Computed values

| Compound | Space group | Functional | Remark | Result | measured |
|---|---|---|---|---|---|
| BaMnF$_{4}$ | Cmc2$_{1}$ | HSE | - | V/N 16.2 Å3/atom | volume 15.93 Å³/atom (245 K, diffraction) |
| Tl4CdI6 | P4/mnc | r2SCAN+rVV10, corrected for spin-orbit coupling | - | ΔE$_{f}$ -0.67 eV per atom | - |
| filled skutterudite PrFe$_{4}$P$_{12}$ | - | optB88-vdW | 4f moments left out | spin moment at the Fe site 0.00 μB | - |
| C15 NbCo$_{2}$ | - | RPBE | - | ΔE$_{f}$ -0.13 eV per atom | formation enthalpy -13.7 kcal/mol (298 K) |
| delafossite CuGaO$_{2}$ | - | revPBE+D3 | - | ΔE$_{f}$ -1.22 eV per atom | - |
| L21 Cu$_{2}$MnAl | - | r2SCAN+D4 | - | V/N 12.7 Å3/atom | volume 13.17 Å³/atom (diffraction) |
| γ-CuBr | F$\bar{4}$3m | revPBE | without LO-TO splitting | maximum zone-center phonon frequency (no LO-TO splitting) 102 1/cm | highest zone-centre phonon 138 cm⁻¹ (single crystal, 80 K, Raman) |
| monoclinic CuF$_{2}$ | P2$_{1}$/c | HSE | - | lattice parameter a 3.374 Å; length of lattice vector b 4.572 Å; lattice parameter c 5.334 Å; angle between the a and c axes 120.39 ° | a = 3.302, b = 4.56, c = 5.352 Å (295 K, powder X-ray diffraction, on the paper's own axes) |
| hcp Co | P6$_{3}$/mmc | HSE | - | V/N 12.1 Å3/atom | volume 11.08 Å³/atom (diffraction) |
| C15 TaV$_{2}$ | Fd$\bar{3}$m | PBE+D3 | - | B$_{0}$ 212 GPa | bulk modulus 194 GPa (resonant ultrasound spectroscopy) |
| rock salt CsH | Fm$\bar{3}$m | HSE | - | V/N 32.8 Å3/atom | volume 32.40 Å³/atom (diffraction) |
| Zr$_{5}$Pb$_{3}$ | P6$_{3}$/mcm | revPBE+D3 | - | ΔE$_{f}$ -0.31 eV per atom | formation enthalpy -404.8 kJ/mol (high-temperature direct synthesis calorimetry) |
| sylvite (KCl) | - | rVV10 | - | longitudinal sound velocity 4.18 km s⁻¹; v$_{T}$ 2.30 km s⁻¹; Debye temperature (Θ$_{D}$) 233 K | longitudinal speed of sound 3.933 km/s (rock salt, 295 K, Hill average from single-crystal elastic constants, ultrasonic pulse), transverse speed of sound 2.175 km/s (295 K, Voigt-Reuss-Hill average of measured elastic constants), Debye temperature 230 K (low-temperature value) |
| cubic LaH$_{2}$ | - | BEEF-vdW | - | lattice parameter a 5.684 Å | a = 5.663 Å (cubic, 0 K) |
| trirutile CoTa$_{2}$O$_{6}$ | - | RPBE | - | electronic dielectric constant 6.40 | - |
| B1 RbF | - | r²SCAN | - | longitudinal sound velocity 3.56 km s⁻¹; v$_{T}$ 1.91 km s⁻¹; Debye temperature (Θ$_{D}$) 219 K | longitudinal speed of sound 3.42 km/s (rock salt, polycrystal), transverse speed of sound 1.82 km/s (rock salt, polycrystal), Debye temperature 228 K |
| orthorhombic perovskite SrPbO$_{3}$ | - | revTPSS | - | computed minimum direct energy gap 0.82 eV | band gap 1.76 eV (optical) |
| Cs$_{2}$AgBiCl$_{6}$ double perovskite | Fm$\bar{3}$m | r2SCAN+D3 | - | isotropic shear modulus 11.3 GPa; isotropic modulus of elasticity E 30.2 GPa; isotropic Poisson's ratio 0.333; second-order elastic constant C$_{11}$ 50.9 GPa; second-order elastic constant C$_{12}$ 19.7 GPa; second-order elastic constant C$_{13}$ 19.7 GPa | C11 42.8 GPa (single crystal, 293 K, Brillouin light scattering), C12 21.2 GPa (single crystal, 293 K, Brillouin light scattering) |
| LiOH | P4/nmm | HSE06+D3 | - | computed minimum direct energy gap 6.29 eV | - |
| K$_{2}$Au$_{2}$SnS$_{4}$ | P$\bar{1}$ | r2SCANh | - | V/N 27.6 Å3/atom | volume 26.85 Å³/atom (diffraction) |
| c-BN | - | rev-vdW-DF2 | - | second-order elastic constant C$_{33}$ 782 GPa; second-order elastic constant C$_{44}$ 447 GPa; second-order elastic constant C$_{66}$ 447 GPa | C44 480 GPa (cubic) |
| cubic CoO | Fm$\bar{3}$m | PBE0 | - | ν$_{TO}$(Γ) 345 1/cm | zone-centre TO phonon 349 cm⁻¹ (infrared) |
| layered perovskite Sr$_{2}$TiO$_{4}$ | - | HSE06+D3 | of the electrons alone, at long wavelengths | refractive index 2.06; Δn 0.0281 | - |
| double perovskite Cs$_{2}$NaBiCl$_{6}$ | - | HSEsol | - | V/N 31.6 Å3/atom | volume 31.87 Å³/atom (298 K, diffraction) |